compound; space group; method; estimated Stokes shift of the Ce³⁺ emission [eV]; estimated FWHM of each of the two Ce³⁺ emission bands at room temperature [meV]
Li₄Sr₂YAlSiN₆; #8; an estimate of Ce³⁺'s light (r2SCAN+U ΔSCF and a learned potential's force constants); 0.42; 265
LaOBr; #129; an estimate of Ce³⁺'s light (PBEsol ΔSCF and a learned potential's force constants); 0.38; 243
CsSrI3; Cmcm; an estimate of Ce³⁺'s light (r2SCAN+U ΔSCF and a learned potential's force constants); 0.11; 125
Sr₃SiO₅; #130; an estimate of Ce³⁺'s light (PBEsol ΔSCF and a learned potential's force constants); 0.28; 217